{"compound": "PbTe", "system": "thin (001)-oriented layer, approximately 10 Å thick, with Cd on the outermost Pb sites", "method": "revPBE", "calculated Eg [eV]": 0.00}
{"compound": "MgZn2O3", "space_group": "Imm2", "system": "(010) surface, 9.7 Å film", "method": "HSE06@PBE", "calculated Eg [eV]": 3.51, "lab value": "MgZn2O3 (alloy, P63mc): band gap 3.99 eV (film, optical transmission)"}
{"compound": "W3Ge2Si4(010) surface", "space_group": "Fmm2", "system": "13.9 Å thick film", "method": "DFT-PBE", "calculated Eg [eV]": 0.00}
{"compound": "SnSi2CGe2(11-20) surface", "space_group": "P3m1", "system": "5.7 Å thick film", "method": "HSEsol", "remark": "doubtful: the cell's symmetry or starting geometry may have kept it from a lower structure", "calculated Eg [eV]": 0.00}
{"compound": "chalcopyrite MgSiAs2(110) surface", "space_group": "I-42d", "system": "10.5 Å thick film", "method": "DFT (LDA)", "calculated Eg [eV]": 0.90, "lab value": "bulk MgSiAs2 (I-42d): band gap 1.83 eV"}
{"compound": "Sb4Se3Te3", "space_group": "C2/m", "system": "isolated sheet, 2L", "method": "SCAN", "calculated Eg [eV]": 0.37, "lab value": "bulk Sb2Se1.5Te1.5 (alloy): optical gap 0.09 eV (optical properties)"}
{"compound": "Ta6Mo(001) surface", "space_group": "C2/m", "system": "21.7 Å thick film", "method": "DFT-PBE", "calculated Eg [eV]": 0.00}
{"compound": "GeHfO4", "space_group": "P63mc", "system": "(10-10) surface, 5.2 Å film", "method": "revPBE", "calculated Eg [eV]": 1.24}
{"compound": "NaBiF4(11-20) surface", "space_group": "R-3m", "system": "4.1 Å thick film", "method": "PBE0@PBE", "calculated Eg [eV]": 6.68}
{"compound": "HfTiO4", "space_group": "Pc", "system": "(010) surface, 15.8 Å film", "method": "DFT-HSE06", "remark": "doubtful: the cells may differ in a second way, such as a distortion that only some of them made, so their differences needn't come from the stated change", "calculated Eg [eV]": 4.87, "lab value": "HfTiO4 (orthorhombic, Pbcn): optical gap 3.42 eV (film, annealed, indirect allowed transition, XPS Hf:Ti 0.38:0.62, optical absorption)"}
{"compound": "Al2CS(11-20) surface", "space_group": "R-3m", "system": "4.8 Å thick film", "method": "DFT-PBE", "calculated Eg [eV]": 0.00}
{"compound": "CdZnP2S6", "space_group": "C2", "system": "sheet, 1 layer", "method": "DFT-HSE06", "calculated Eg [eV]": 3.36}